First-principles data

formula; space group; system; experiment; theory; remark; result
YbVO4; I41/amd; -; -; vdW-DF2; -; spin moment of Yb 0.85 μB
CsCl-type HfRh; -; -; -; revPBE; -; net magnetic moment 0.00 μB per atom
marcasite-type RuSb2; Pnnm; on the r2SCAN structure; band gap = 0.29 eV (marcasite, single crystal, electrical resistivity); r2SCANh; -; theoretical band gap 0.57 eV
Pb2V2O5(SeO3)2; P-1; on the r2SCAN structure; -; HSE06 with spin-orbit coupling; -; theoretical least direct gap 3.68 eV
molybdenum borocarbide; Cmcm, no. 63; -; -; SCAN; -; "lattice constant a 3.088 Å; lattice constant b 17.417 Å; lattice constant c 3.055 Å"
iridarsenite (iridium diarsenide); P2_1/c, no. 14; -; volume = 17.34 Å³/atom (diffraction); AM05; -; volume 17.3 Å³ per atom
CsSc(SeO3)2; Pnma, no. 62; -; volume = 17.12 Å³/atom (298 K, diffraction); MS2; -; volume 17.6 Å³ per atom
Na2SiO3; Cmc21; -; formation enthalpy = -2.6859 eV/atom (298 K); DFT-LDA; -; formation energy -2.62 eV per atom
copper thiophosphate; Pmn2_1, no. 31; -; -; r2SCAN0; -; formation energy -0.48 eV per atom
RbSn2Br5; I4/mcm, no. 140; -; a = 8.433, c = 14.735 Å (tetragonal, (NH4)Pb2Br5 type, 295 K, neutron powder diffraction); GGA-PBE; -; "lattice constant a 8.548 Å; lattice constant c 15.481 Å"
YAB (yttrium aluminum borate); R32, no. 155; -; C33 = 270.9 GPa (295 K, ultrasonic pulse-echo), C44 = 74.9 GPa (295 K, ultrasonic pulse-echo); r2SCAN meta-GGA; -; "elastic constant C33 275 GPa; elastic constant C44 75.4 GPa; elastic constant C66 103 GPa"
CsGeB3O7; Pna2_1, no. 33; -; a = 9.542, b = 9.823, c = 7.009 Å (293 K, diffraction, on the paper's own axes); rev-vdW-DF2; -; "lattice constant a 9.584 Å; lattice constant b 9.739 Å; lattice constant c 7.037 Å"
RbAuI3; C2/m, no. 12; r2SCAN+rVV10 optimized structure; -; G0W0@r2SCAN, plus r2SCAN's shift by spin-orbit coupling; -; theoretical least direct gap 1.06 eV
Ag2GeS3; Cmc2_1, no. 36; -; a = 11.788, b = 7.075, c = 6.343 Å (300 K, synchrotron powder XRD, on the paper's own axes); PBE0; -; "lattice constant a 11.948 Å; lattice constant b 7.067 Å; lattice constant c 6.441 Å"
rock-salt zirconium mononitride; -; -; shear modulus = 160 GPa, Young's modulus = 510 GPa (fcc), Poisson's ratio = 0.26, C11 = 471 GPa (rock salt), C12 = 88 GPa (rock salt); rev-vdW-DF2; -; "isotropic shear modulus 153 GPa; isotropic Young's modulus 385 GPa; isotropic Poisson's ratio 0.253; elastic constant C11 561 GPa; elastic constant C12 109 GPa; elastic constant C13 109 GPa"
C40 TaSi2; P6422; -; a = 4.771, c = 6.551 Å (CrSi2 type); DFT-LDA; -; "lattice constant a 4.732 Å; lattice constant c 6.517 Å"
Pd2TiIn; Fm-3m; -; -; SCAN; -; net magnetic moment 0.00 μB per atom
lithium nitride; P6/mmm, no. 191; -; volume = 11.36 Å³/atom (diffraction); DFT-LDA; -; volume 10.3 Å³ per atom
PdSn2; I41/acd; -; formation enthalpy = -150 kJ/mol (at 300 K, by direct drop calorimetry); r2SCANh; -; formation energy -0.35 eV per atom
NaAsSe2; Pbca; on the r2SCAN+rVV10 structure; NaAsSe2 (Pc): band gap = 1.75 eV (powder, optical absorption edge); PBE0; -; theoretical least direct gap 2.31 eV
stannite CCoTS; -; -; a = 5.402, c = 10.805 Å (stannite, 300 K); r2SCAN meta-GGA; -; "lattice constant a 5.382 Å; lattice constant c 10.712 Å"
K2SO4; Pnma; -; formation enthalpy = -1438 kJ/mol (orthorhombic); r2SCAN+D3; -; formation energy -2.10 eV per atom
Ba4Ge3S9Cl2; P6_3, no. 173; r2SCAN+rVV10 optimized structure; band gap = 2.91 eV (hexagonal); B3LYP; -; theoretical band gap 4.04 eV
CeNiC2; Amm2, no. 38; -; -; BLYP, Reuss's bound, as under hydrostatic pressure; -; bulk modulus 111 GPa
ferberite (iron(II) tungstate); -; cell and ions relaxed in r2SCAN+U; -; LC-ωPBE; -; theoretical least direct gap 7.97 eV
manganese bismuth telluride; R-3m, no. 166; -; -; vdW-DF-cx; -; bulk modulus 37 GPa
KLuW2O8; C2/c; -; -; HSE06+D3; the highest polar mode's; TO phonon at Γ 961 cm⁻¹
cobalt(II) carbonate; R-3c, no. 167; -; volume = 9.37 Å³/atom (diffraction); r2SCAN+D4; -; volume 9.2 Å³ per atom
zircon-type thulium orthophosphate; -; -; bulk modulus = 135 GPa (zircon, high-pressure powder XRD); r2SCAN meta-GGA; -; bulk modulus 164 GPa
cubic boron antimonide; -; -; -; HSE06+D3; -; formation energy 0.28 eV per atom
Tm2CdS4; Fd-3m; -; -; r2SCAN+D3; -; formation energy -1.98 eV per atom
indium(I) bromide; Cmcm, no. 63; -; -; HSEsol; of the electrons alone, at long wavelengths; "refractive index 2.70; birefringence 0.318"